DFT results

crystal; symmetry; case; experimental value; method; remark; result
Hg4SSeTe2; I-42m; -; -; DFT-PBEsol; -; volume 30.6 Å³ per atom
CoGa2Se4; I-42m; ε_biax = +1.5% in the (001) plane; -; TASK; -; net magnetic moment 0.00 μB per atom
CdZn3S4; P3m1; -; Cd0.25Zn0.75S (alloy, P63mc): band gap = 3.2 eV (film, optical absorption); AM05; -; calculated band gap 1.56 eV
2H-silicon carbide; -; applied [1-100]–[11-20] shear of +3%; unstrained SiC (3-layer polytype, F-43m): highest zone-centre phonon = 795 cm⁻¹ (Raman); DFT-r2SCAN; without LO-TO splitting; highest zone-center phonon frequency 847 cm⁻¹